First-principles data

When the (010) facet of Ti2TaNbO8 (space group Immm, #71) (9.9 Å film) is calculated with HSE06 hybrid DFT, the work function is 4.28 eV.
When the (010) facet of La3Pt3Ge (space group P-1, #2) (10.9 Å film) is calculated with r2SCAN meta-GGA, the mean distance to the nearest neighbour is 2.810 Å, the distance between the film's outermost nuclei is 8.864 Å and the shortest distance between two atoms is 2.481 Å.
We ran GGA-PBEsol on the Ti(Al) defect in B2 FeAl (1 in 16) and found that its density of states within about 0.4 eV of the Fermi level is 1.129 states/eV per atom, its spin polarisation near the Fermi level is -54.98 %, its net spin moment of the cell is 10.09 μB and its largest spin moment on one atom is 0.852 μB.
When a neutral Hg-on-Mg antisite in MgCd2HgTe4 (space group I-42m) (40-atom cell) is calculated with HSE06 hybrid DFT, the mean outward shift of the defect site's first shell of neighbours is 0.038 Å and the largest shift of a host atom is 0.038 Å.
When the In(Al) defect (4-fold site) in Ca2Al2O5 (space group Fmmm, #69) (1 in 8) is calculated with DFT-LDA (remark: doubtful: it includes the strain energy of another functional's geometry), the substitution energy is 4.43 eV.
We ran HSE06 hybrid DFT on a vanadium-for-Ge substitution in GeS2 (space group I-42d, #122) (1 in 16) and found that its substitution energy is -1.33 eV.
We ran GGA-PBEsol on CeIrGe3 (space group I4mm) and found that its spin polarisation near the Fermi level is 69.56 % and its largest spin moment on one atom is 0.543 μB. Measurements on CeIrGe3 (I4mm) find an ordered moment of 0.62 μB (for Ce, 1.5 K, powder neutron diffraction).
When the (001) surface of LaIrAl2 (space group Cmcm) (7.3 Å film) is calculated with vdW-DF-C09, the calculated band gap is 0.00 eV.
We ran r2SCAN meta-GGA on ZrMn6Ge6 (space group P6/mmm, #191) and found that its density of states within about 0.4 eV of the Fermi level is 0.365 states/eV per atom, its spin polarisation near the Fermi level is 0.68 % and its largest spin moment on one atom is 2.492 μB. When ZrMn6Ge6 (P6/mmm) is measured, the ordered moment is 2.06 μB (for Mn, 300 K, neutron powder diffraction).
We ran r²SCAN+SOC on Ba3Sr5Ca2Zn2 (space group Imm2, #44) and found that its energy of formation is -0.05 eV/atom.
We ran HSE06 hybrid DFT on YUBi2 (space group P4/mmm, #123) and found that its net moment is 0.70 μB/atom.
We ran SevenNet-l3i5 (machine-learned potential) on ZnCdSi2As4 (space group I-4, #82) and found that its bulk modulus is 61 GPa.